Compound & Space group & System & Functional & Remark & Result & observed \\
\hline
cubic WC & - & - & DFT (LDA) & doubtful & mean Fermi speed 7.551 10⁵ m/s & - \\
monoclinic Sn₃S₄Se₂ & C2/m, monoclinic & - & HSE06+D3(BJ) & - & theoretical E_gap 1.58 eV & - \\
beta-MoZnO₄ & - & -1.5% uniaxial deformation along [001] & DFT-HSE06 & without LO-TO splitting & ω_max(Γ) 919 cm⁻¹ & unstrained MoZnO4 (P2/c): highest zone-centre phonon 878 cm⁻¹ (powder, FT-Raman) \\
β-Ga₂O₃ & C2/m, monoclinic & ε = -2.4% along [100], all other strain components zero & PBE0 & - & theoretical lowest direct band-gap energy E_dir 5.013 eV & unstrained Ga2O3 (β, C2/m): smallest direct gap 4.9 eV (ARPES) \\
FeIr3 & P4/mmm & - & DFT (LDA) & - & net magnetic moment μ 0.00 μ_B/atom & - \\
orthorhombic SrBaO₄ & Cmmm, orthorhombic & - & PBEsol+D3 & - & mh* (harmonic average over directions) 2.608 mₑ & - \\
VAu3 & Pm-3m & - & DFT-PBEsol & - & elastic stiffness c12 155.3 GPa; elastic stiffness c44 41.81 GPa; largest single-site spin moment (m_max) 2.633 Bohr magnetons; Voigt-Reuss-Hill Poisson ratio ν_VRH 0.430; longitudinal acoustic velocity (polycrystalline average) 3.473 km s⁻¹; polycrystalline shear wave velocity 1.217 km s⁻¹ & - \\
tetragonal Pt₂PdFe & P4/mmm, tetragonal & +1.5% uniaxial deformation along [110] & DFT-r2SCAN & without LO-TO splitting & ω_max(Γ) 215 cm⁻¹ & - \\
2H-SnS2 & P-3m1 & - & PET-OMAD-S+D3(BJ) (machine-learned potential) & doubtful: it relaxed to a cell whose proportions differ from the given one's by over 8% & wavenumber of the lowest-lying optical phonon at the Brillouin zone centre (negative if imaginary) 211.2 cm⁻¹ & - \\
Ag2ZnSnS4 & I-42m & +0.5% biaxial strain in the (001) plane & DFT-r2SCAN & without LO-TO splitting & ω_max(Γ) 335 cm⁻¹ & - \\
tetragonal Ga₄BAs₅ & I4̄, tetragonal & - & DFT-PBEsol & - & formation energy -0.21 eV/atom & - \\
Pb5S2Se3 & I4/mmm & - & DFT-r2SCAN & - & theoretical E_gap 0.64 eV & - \\